compound; symmetry; system; measured; theory; result
413 MAX phase Ti4AlN3; -; uniaxially strained by -1.2% along [11-20]; -; PET-MAD-S 1.6 (machine-learned potential); "strain energy 1.718 meV per atom; applied uniaxial stress (σ > 0 for tension) -4.022 GPa"
YSc4N5; R-3m; -; -; GGA-PBEsol; volume per atom 11.8 Å^3/atom
SnSb2Te4; R-3m; -; a = 4.304, c = 41.739 Å (trigonal layered R-3m, 300 K, hexagonal setting, powder X-ray diffraction), density = 6.493 g/cm³ (trigonal, calculated from lattice parameters); rev-vdW-DF2; "cell parameter a 4.367 angstrom; c-axis lattice parameter 41.50 angstrom; ρ 6.343 g/cm^3; ⟨dNN⟩ 3.084 angstrom; shortest center-to-vertex distance in the Te coordination polyhedron 3.030 angstrom; d_max from Te to its first coordination shell 3.202 angstrom"
hexagonal Gd2O3; P-3m1; -1.5% uniaxial strain along [1-100]; unstrained Gd2O3 (Ia-3): band gap = 5.5 eV; HSE06+D3(BJ); theoretical bandgap energy 5.49 eV